Boltzmann equation in r²SCAN+rVV10, with Au's mass set to 107.9 gives AuCdCuSiTe4 (space group I-4) (temperature: 300, mass of: Au, mass: 107.9) a Tr(κph)/3 at T = 300 K from the phonon Boltzmann equation at the r2SCAN level, with one atomic species assigned a different mass of 0.71 W/(m·K), a phonon thermal conductivity κph in the highest-κ direction at 300 K, from the Boltzmann equation with r2SCAN and a modified mass for one element of 0.78 W/(m·K), a κ_lat along the lowest-conductivity axis (T = 300 K, BTE, r²SCAN, mass of one atomic species changed) of 0.59 W/(m·K), a lattice thermal conductivity anisotropy κ_max/κ_min at 300 K with one element's mass changed (BTE, r2SCAN) of 1.32, an isotopically pure average lattice thermal conductivity at 300 K (r2SCAN, BTE, one element's mass changed) of 0.72 W/(m·K) and an average frequency-normalised phonon broadening at 300 K from Boltzmann transport in r2SCAN with a modified mass for one element of 6.44 %. r2SCAN gives ordered Sr0.5Ca0.5Cd2 (space group P6/mmm) an E_form of -0.37 eV per atom. r²SCAN+DMFT at 600 K with a fixed double counting gives Fe9Co7 (space group Pm-3m) a visible light transmittance of a 10 nm metal film (DMFT) of 19 %, a band gap in the paramagnetic state (DMFT optics) of 0.0 eV, an optical spectral weight ratio SW_DMFT/SW_band (0.5 eV cutoff) of 55 %, a DMFT absorption coefficient at 5000 nm of 35.3 per μm, a R(5000 nm) from DMFT of 87 % and a flat-surface solar absorptivity calculated by DMFT of 28.3 %. Meep, on r²SCAN gives SnAg3 (space group I4/mmm) (gap: HSE06, wavelength: 248, period: 100, width: 30, height: 150) a polarization contrast ratio of the wire grid at a wavelength of 248 nm of 14.6 dB and a transmittance of the wire-grid polarizer at 248 nm of 39 %. r2SCAN predicts that Ir2Mn (space group Immm) has a site magnetic moment (max.) of 3.35 μ_B, a μ_0M_s of 0.00 T, a spin polarization ratio at the Fermi energy (absolute value) of 0.00 % and an energetic preference for ferromagnetism over the lowest-lying alternative ordering of -173 meV per magnetic atom. Boltzmann equation in r²SCAN predicts that CdZnTe2 (space group I-42d) has a Wigner coherence term as a fraction of the total lattice thermal conductivity at 300 K (r2SCAN, Boltzmann transport) of 1.98 %, a max-to-min anisotropy ratio of the phonon thermal conductivity at 300 K from r²SCAN BTE calculations of 1.08, a κ_lat along the lowest-conductivity axis (T = 300 K, r²SCAN) of 5.20 W/(m·K), a mean relative phonon linewidth at 300 K (BTE, r2SCAN) of 1.35 % and a mean κ_lat at T = 300 K obtained by solving the phonon Boltzmann equation with r2SCAN force constants of 5.48 W/(m·K). In experiments on Cd0.5Zn0.5Te (alloy, F-43m), the thermal conductivity is 2.473 W/(m K) (295 K, photopyroelectric diffusivity and effusivity). r2SCAN predicts that Al3Pd3Y2Ca (space group Amm2) has a logarithmic moment ω_log of the Eliashberg spectral function at the r2SCAN level of 12.8 meV, a λL (clean limit, r2SCAN) of 60 nm, a coherence length ξ of the defect-free superconductor calculated with the r2SCAN functional of 727 nm and a r2SCAN-calculated λ × mean-squared phonon energy of 132 meV². r2SCAN predicts that IrMn5 (space group Cmmm) has a CIELAB a* − b* of -1.2. r2SCAN gives a (11-20) slab of ordered ZnSe0.25S0.75 (space group R3m) a valence band maximum below the vacuum level of 6.16 eV. HSE06 gives HgZn2Te3 (space group Cc) a calculated bandgap energy of 1.36 eV. r²SCAN+DMFT at 600 K predicts that Nb4N5 (space group I4/m) has a relative change in ρ at one-tenth of the assumed scattering rate of 87 %. Boltzmann equation in the hybrid HSE06 gives BeHg2Te3 (space group Cmc21) (temperature: 300) a direction-averaged lattice thermal conductivity κ_lat at 300 K from the HSE06 phonon BTE of 1.25 W/(m·K), a min. principal κL (300 K, BTE, HSE06) of 1.12 W/(m·K), a κL,max/κL,min at 300 K (HSE06, BTE) of 1.28, an average phonon linewidth as a percentage of frequency at 300 K from a BTE calculation at the HSE06 level of 3.34 % and an off-diagonal fraction κOD/κL at 300 K from phonon Boltzmann transport at the HSE06 level of 5.82 %. r²SCAN+U gives CrScTeO6 (space group P-31c) a mean atomic volume of 11.2 A^3/atom. r2SCAN predicts that BiPd5Se2 (space group I4/mmm) has a B0 of 31 GPa. r²SCAN+rVV10 gives zinc-blende ZnS a magnetic moment of 0.00 Bohr magnetons per atom. HSE06 predicts that Cu4Gd4Cs2S9 (space group C2/m) has a calculated bandgap energy of 1.68 eV. a photodiode's simulation (drift-diffusion, with HSE06's gap and carriers and r²SCAN+rVV10's spectrum) gives Sr3Ba3Sb2N2 (space group P63/mmc) an efficiency-bandwidth product of 0.00 GHz and a quantum efficiency under 980 nm illumination of 0.00 %. r2SCAN gives the (100) surface of Mn3Si (space group I4/mmm) a vacuum work function of 4.63 eV. r2SCAN predicts that ZnBa2TeO6 (space group R-3m) has a mean atomic volume of 14.1 A^3/atom. ensemble Monte Carlo (on r²SCAN's valleys corrected by HSE06) predicts that Ag2GeSeS2 (space group Cc) (bands: hse06, direction: fastest, kelvin: 300, field: 100, length: 50) has an electron vd,max of 1.55 10⁷ cm/s, a field required for 90% of maximum electron velocity of 21 kV/cm, an electric field at peak electron drift velocity of 31 kV/cm, a drop in electron drift velocity from its peak to its value at twice the peak field of 28 %, an electron drift velocity at 100 kV/cm of 0.73 10⁷ cm/s and an average electron energy at 100 kV/cm of 0.555 eV. r2SCAN gives Mg5Sc4Ho (space group P4/mmm) a shear modulus G of 30 GPa and a Young's modulus (Y) of 74 GPa. a calculation of effective masses (r²SCAN on HSE06's structure, without spin-orbit coupling) gives WZ indium phosphide a splitting between the top two valence bands at the VBM of 0.00 eV. r²SCAN+rVV10 predicts that SnIn4Ca3 (space group Cmcm) has a mean atomic volume of 27.8 A^3/atom. r²SCAN+rVV10 predicts that SnZnAsP (space group I212121) has a B0 of 70 GPa. HSE06 gives MnMg3S4 (space group P-43m) a calculated bandgap energy of 3.95 eV. r²SCAN+rVV10 gives PdAg2S (space group Cmcm) a magnetic moment of 0.00 Bohr magnetons per atom. r²SCAN+rVV10 gives Mg8Ho3 (space group R-3m) a ρ of 4.28 g/cc, an energy above the convex hull of competing phases of 18 meV/atom and a Fermi-level density of states of 0.48 per eV per atom. r2SCAN predicts that AlAuCu4 (space group C2/m) has a calculated bandgap energy of 0.00 eV. r2SCAN gives a (1 0 0) slab of MgAs2 (space group I4122) a γ_surf of 0.69 J/m². r²SCAN+rVV10 predicts that a (1 0 -1) slab of Ba2GeTe2S2 (space group P21/m) has a γ_surf of 0.33 J/m². Boltzmann equation in r²SCAN+rVV10 gives potassium metaantimonate (space group R-3) a Wigner coherence term as a fraction of the total lattice thermal conductivity at 300 K (r2SCAN, Boltzmann transport) of 3.01 %, a max-to-min anisotropy ratio of the phonon thermal conductivity at 300 K from r²SCAN BTE calculations of 2.76, a lattice contribution to the thermal conductivity along the least conducting axis at 300 K, calculated by solving the BTE with the r²SCAN functional of 3.10 W/(m·K), a mean relative phonon linewidth at 300 K (BTE, r2SCAN) of 1.55 % and a direction-averaged lattice thermal conductivity κL at 300 K from dispersion-corrected r2SCAN of 6.73 W/(m·K). r²SCAN+U predicts that Fe3P4O14 (space group P21/c) has a site magnetic moment (max.) of 4.00 μ_B, a μ_0M_s of 0.00 T and an energetic preference for ferromagnetism over the lowest-lying alternative ordering of -10 meV per magnetic atom.